tetragonal NbRu was studied in r²SCAN, where its V/N equals 15.8 Å³/atom. Measurements on NbRu (P4/mmm) find a volume of 15.88 Å³/atom (diffraction).
CePt3B (P4mm) was studied in r²SCAN, where its V/N equals 16.4 Å³/atom.
CaMgAl₃ (#119) was studied in G0W0 from r2SCAN, where its G0W0 electron lifetime at 2 eV equals 10.7 fs, its mean free path for inelastic scattering of 2 eV electrons at the G0W0 level equals 6.8 nm, its mean free path for inelastic scattering of 5 eV electrons at the G0W0 level equals 0.89 nm, its hot-hole lifetime at 2 eV (G0W0) equals 5.9 fs and its hole IMFP at 2 eV (G0W0) equals 4.1 nm.
Within r²SCAN, AuTl₂Sn₃ (#8) is found to have a shear modulus of 10 GPa and a modulus of elasticity of 28 GPa.
K₂Zn₃SiAs₄ (#21) was studied in r²SCAN, where its crystal density equals 4.29 g/cm^3, its E_hull (compound itself excluded from the hull) equals 30 meV/atom and its cohesive energy Ec equals 2.67 eV atom⁻¹.
Sr₃SbBO₃ (#194) was studied in HSE, where its lattice contribution to the a-axis thermal conductivity at room temperature (HSE06 + BTE) equals 2.57 W/(m·K), its lattice thermal conductivity along the b axis at room temperature from the Boltzmann transport equation with HSE06 equals 2.57 W/(m·K), its c-axis lattice thermal conductivity at room temperature from the Boltzmann transport equation with HSE06 equals 2.53 W/(m·K), its cutoff MFP giving half of the total lattice thermal conductivity at room temperature by the BTE with the HSE06 hybrid functional equals 21.4 nm, its average isotopically pure lattice thermal conductivity at room temperature (BTE, HSE06) equals 2.61 W/(m·K) and its four-phonon scattering rate normalized to the total rate for heat-carrying phonons at room temperature (BTE at the HSE06 level) equals 8.6 %.
aluminium nitride (AlN) was studied in HSE, where its lattice contribution to the a-axis thermal conductivity at room temperature (HSE06 + BTE) equals 351.21 W/(m·K), its lattice thermal conductivity along the b axis at room temperature from the Boltzmann transport equation with HSE06 equals 351.21 W/(m·K), its c-axis lattice thermal conductivity at room temperature from the Boltzmann transport equation with HSE06 equals 314.69 W/(m·K), its cutoff MFP giving half of the total lattice thermal conductivity at room temperature by the BTE with the HSE06 hybrid functional equals 275.5 nm, its average isotopically pure lattice thermal conductivity at room temperature (BTE, HSE06) equals 339.36 W/(m·K) and its four-phonon scattering rate normalized to the total rate for heat-carrying phonons at room temperature (BTE at the HSE06 level) equals 2.1 %. Experiment gives it a thermal conductivity of 180 W/(m K) (ceramic, sintered) and a thermal conductivity of 285 W/(m K) (hexagonal).
CsK₂Ag₃As₂ (#166) was studied in r2SCAN+rVV10, where its largest eigenvalue of κ_lat (r2SCAN, phonon BTE, T = 300 K) equals 1.15 W/(m·K).
Sr₂Ti₃O₈ (#12) was studied in HSE, where its calculated direct gap Eg^dir equals 4.71 eV, its calculated fundamental gap including spin–orbit effects equals 4.55 eV, its crystal density equals 4.31 g/cm^3 and its E_hull (compound itself excluded from the hull) equals 29 meV/atom.
Within r²SCAN, YCo₃ (#63) is found to have a largest site-resolved magnetic moment of 1.87 μ_B, a magnetization of 0.83 T and a magnitude of the spin polarization at the Fermi level of 36 %. Experiment gives YCo3 (R-3m) an ordered moment of 0.65 μB (for Co, 50 K, neutron powder diffraction) and a net moment of 0.45 μB/atom (by vibrating-sample magnetometry, on a powder).
MnFe₃O₅ (#63) was studied in r2SCAN+U, where its calculated band-gap energy equals 1.26 eV.
CuGaSeS (I212121) (element: S, hole: whole) was studied in r2SCAN, with a whole hole, where its S K-edge E0 (first inflection, FCH) equals 2471.6 eV, its photon energy of the first S K-edge NEXAFS peak (FCH) equals 2472.2 eV, its absorption cross-section at the first S K-edge peak with a full core hole equals 0.149 Mb and its energy of the strongest S K-edge peak (full core hole) equals 2475.3 eV.